Rh2Ge3Te3 (space group R-3), (0001) surface by r2SCAN meta-GGA -> surface energy 0.85 J/m2
trigonal La2ScZrN4 (space group #164) by r2SCAN meta-GGA -> net magnetic moment 0.00 μB/atom
monoclinic NaAlGe2P4 (space group #7) by r2SCAN meta-GGA -> volume 22.0 Å³/atom
orthorhombic GdMg11Si12O36 (space group #25) by r2SCAN meta-GGA -> bulk modulus 210 GPa
trigonal ThAl4C4 (space group #164) by r2SCAN meta-GGA -> formation energy -0.25 eV/atom
orthorhombic Ni2SiO4 (space group #62), (010) facet by PET-MAD, on structures that it relaxed and DFT didn't (remark: on (010), next to Ni and O) -> barrier to splitting gaseous H2 by a learned potential, which relaxed the structures 0.57 eV, barrier to splitting adsorbed H2 by a learned potential, which relaxed the structures 0.86 eV, transition-state energy for splitting H2 by a learned potential, which relaxed the structures 0.57 eV, energy of H2's fragments side by side by a learned potential, which relaxed the structures 0.29 eV
orthorhombic YCuMgS3 (space group #62) by a hybrid's calculation of manganese's light (HSE06 ΔSCF on r2SCAN+U's structure, scaled to measurement) -> energy of Mn²⁺'s emission 1.83 eV
hexagonal Ti3Mo2Si3C (space group #193) by r2SCAN meta-GGA -> calculated band gap 0.00 eV